First-principles data

Task: estimate the MACE-MPA-0+D3(BJ) (machine-learned potential) result for Ga4Se3S [P3m1].
Answer: lowest zone-center optical phonon frequency (negative if imaginary) 21.90 cm^-1

Task: estimate the DFT (PBE) result for LaFe₂CoSi₂ (lanthanum iron cobalt silicide) [P6/mmm, #191].
Answer: atomic volume 15 Å³/atom

Q: What does MACE-MPA-0 (machine-learned potential) give for FeNi₂B₃ (iron nickel boride) [C2/m, #12] (remark: without LO-TO splitting)?
A: The highest phonon wavenumber at q = 0 (without LO–TO splitting) is 700 cm^-1.

Task: estimate the rVV10 result for GeSnO₂ [P4mm, #99].
Answer: lowest zone-center optical phonon frequency (negative if imaginary) 39.98 cm^-1

Task: estimate the DFT (PBE) result for Al₃As₂Sb [P3m1, #156] (on the lattice of Ga3As2Sb).
Answer: bulk modulus B 58 GPa

Q: What does PET-OMat-S+D3(BJ) (machine-learned potential) give for β-CuCl (+1% uniaxial strain along [1-100])?
A: The lowest zone-center optical phonon frequency (negative if imaginary) is 26.62 cm^-1.

Q: What does DFT (r2SCAN) give for Sr₂TiN₂F₂ [I4/mmm, #139] (at 10 GPa) (remark: doubtful)?
A: The conduction-band effective mass is 0.19 mₑ.

Q: What does PET-MAD-S 1.6 (machine-learned potential) give for In₂Ga₂SeTe₃ [Fmm2, #42] (remark: without LO-TO splitting)?
A: The highest phonon wavenumber at q = 0 (without LO–TO splitting) is 250 cm^-1.

In experiments on NaBiS2 (alloy, Fm-3m), the band gap is 1.4 eV (nanostructure, optical absorption).
Q: What does PBE0 give for NaBiS₂ (sodium bismuth sulfide) [R3̄m, #166] (at 4.5 GPa)?
A: The calculated E_gap is 2.8 eV.

Task: estimate the DFT (LDA) result for orthorhombic SiS2 [Ibam].
Answer: conduction-band effective mass 0.87 mₑ

Task: estimate the PET-OMat-S (machine-learned potential) result for InGa₄AlN₆ (indium gallium aluminum nitride) [Cm, #8] (+2% biaxial strain in the (010) plane, other dimensions held).
Answer: strain energy 11.64 meV per atom and average of the two in-plane principal stresses (tension taken as positive) 7.260 GPa

Task: estimate the optB86b-vdW result for TiTaNb₂N₄ (titanium tantalum niobium nitride) [P4/mmm, #123] (at 6 GPa).
Answer: density of states N(E) averaged over approximately E_F ± 0.2 eV 0.465 states/eV per atom

Q: What does DFT (PBE) give for Pd₂GeBi [Cm, #8] (+0.5% uniaxial strain along [100])?
A: The atomic volume is 19 Å³/atom.

Task: estimate the DFT (PBE) result for Ta2O5 [Cmmm] (-1% uniaxial strain along [010]).
Answer: strain energy 1.232 meV per atom and uniaxial stress σ (positive in tension) -2.635 GPa

Q: What does SevenNet-l3i5 (machine-learned potential) give for HfSnO₄ (hafnium tin oxide) [P2/c, #13] (-3.6% biaxial strain in the (010) plane)?
A: The strain energy is 20.25 meV per atom and the average of the two in-plane principal stresses (tension taken as positive) is -6.412 GPa.

Task: estimate the WC result for Nb₂AsP [Imm2, #44] (+1.6% biaxial strain in the (001) plane, other dimensions held).
Answer: calculated E_gap 0.0 eV

Q: What does DFT (LDA) give for SnSi₅ (tin silicide) [P3m1, #156] (+2.4% biaxial strain in the (0001) plane, other dimensions held)?
A: The calculated direct gap E_g,dir is 0.368 eV.

Task: estimate the DFT (r2SCAN) result for MnP2FeO6 [R3].
Answer: largest local spin magnetic moment μ_spin 4.494 μ_B

Q: What does DFT (PBEsol) give for BeZnS₂ (beryllium zinc sulfide) [R3m, #160] (+3% biaxial strain in the (0001) plane)?
A: The lattice parameter a is 3.714 Å, the lattice constant c is 17.48 Å, the mass density is 3.304 g/cm3, the ⟨d_NN⟩ is 2.171 Å, the minimum first-shell distance around Zn is 2.300 Å and the distance from Zn to its farthest first-shell neighbor is 2.312 Å.

Task: estimate the DFT (PBE) result for YAlO₃ (yttrium aluminum oxide) [R3̄c, #167] (+1.12% shear strain between [0001] and [1-100]).
Answer: strain energy 0.450 meV per atom and shear stress σ_s 1.222 GPa

Task: estimate the MACE-MPA-0 (machine-learned potential) result for FeSb₂ (iron antimonide) [I4/mcm, #140] (+1% uniaxial strain along [001], other dimensions held).
Answer: strain energy 0.832 meV per atom and uniaxial stress σ (positive in tension) 1.329 GPa

Task: estimate the rev-vdW-DF2 result for AlB3As4 [Pmm2].
Answer: formation energy from the elements 0.4 eV atom⁻¹

When unstrained LiLaTiO4 (P4/nmm) is measured, the volume is 12.28 Å³/atom (diffraction).
Task: estimate the PET-OMAD-S (machine-learned potential) result for LiLaTiO4 [P4/nmm] (-1.5% biaxial strain in the (001) plane) (remark: doubtful: it relaxed to a cell whose proportions differ from the given one's by over 8%).
Answer: atomic volume 12 Å³/atom

Task: estimate the DFT (PBEsol) result for YInN2 [C2/m] (C2/m order).
Answer: ΔE vs. Cm order 20.78 meV per atom

Task: estimate the DFT (PBE) result for TiNb₃Co₈ intermetallic [P4̄m2, #115].
Answer: density of states N(E) averaged over approximately E_F ± 0.4 eV 1.546 states/eV per atom, spin polarization P close to the Fermi level -11.09 % and largest local spin magnetic moment μ_spin 0.456 μ_B

Task: estimate the PBE+D3(BJ) result for W₄S₅Se₃ [Cm, #8] (-0.5% uniaxial strain along [001]).
Answer: atomic volume 18 Å³/atom

Task: estimate the DFT (r2SCAN) result for Ca₂Ni₆P₅ (calcium nickel phosphide) [I4/mmm, #139].
Answer: density of states N(E) averaged over approximately E_F ± 0.4 eV 0.535 states/eV per atom

Task: estimate the DFT (PBE) result for AgWO3 [Pm-3m] (remark: without LO-TO splitting).
Answer: highest phonon wavenumber at q = 0 (without LO–TO splitting) 589 cm^-1

Q: What does WC give for beta-brass (CuZn) (-1.2% biaxial strain in the (110) plane)?
A: The density of states N(E) averaged over approximately E_F ± 0.2 eV is 0.244 states/eV per atom and the ⟨v_F⟩ is 12.94 10⁵ m/s.

Task: estimate the DFT (PBEsol) result for Rb₂PNO₆ [Pm, #6].
Answer: conduction-band effective mass 1.15 mₑ

Q: What does GFN1-xTB (tight binding) give for Si₂GeSn [R3m, #160] (-2.4% biaxial strain in the (0001) plane)?
A: The strain energy is 13.30 meV per atom and the average of the two in-plane principal stresses (tension taken as positive) is -3.501 GPa.

Task: estimate the optB88-vdW result for SrH₄O₃ [Pmc2₁, #26] (+0.8% biaxial strain in the (100) plane).
Answer: conduction-band effective mass 0.49 mₑ